BaAl2S4 (barium aluminum sulfide) [Cccm]; HSE06; calculated minimum direct band gap 4.819 eV; vs experimental value: BaAl2S4 (cubic, Pa-3): band gap 4.1 eV
Ir-Co compound Ir3Co [Pm-3m]; PBEsol; calculated bandgap 0.00 eV
KAuO2 (potassium gold oxide) [Cmcm], (001) plane strained biaxially by -1.5%; optB88-vdW; cell volume per atom 18.6 Å³ per atom; vs experimental value: unstrained KAuO2 (Pmmm): volume 15.75 Å³/atom (diffraction)
Ba-Zn-Sn compound BaZnSn [P6_3/mmc]; r²SCAN; enthalpy of formation -0.63 eV per atom
pyrochlore V2Lu2O7, +1.2% uniaxial deformation along [110]; PBEsol+DMFT; calculated bandgap 0.56 eV
B3P2Sb [Imm2], at 6 GPa; r²SCANh; calculated bandgap 1.16 eV
Sc-Ni-Ga compound ScNiGa [P6_3/mmc]; PBEsol; enthalpy of formation -0.67 eV per atom
Ta-Mo compound Ta4Mo3 [P6/mmm]; SevenNet-l3i5 (machine-learned potential); softest optical mode frequency at q = 0 (negative if unstable) 80.62 cm-1
SnZnLi2S3Se [P1]; AM05; cell volume per atom 22.4 Å³ per atom
hexagonal LiO; HISS; calculated bandgap 5.63 eV; vs experimental value: optical gap 3.0 eV (powder, 295 K, UV/Vis diffuse reflectance)
BaGa2Te4 [P4/nbm]; r²SCAN; conduction-band effective mass 0.25 mₑ
Mg3Zn4O7 (magnesium zinc oxide) [R3m], ε_biax = +3% in the (0001) plane, all other strains zero; MACE-MPA-0 (machine-learned potential); strain energy Es 18.63 meV atom⁻¹; average in-plane stress (tensile positive) 7.446 GPa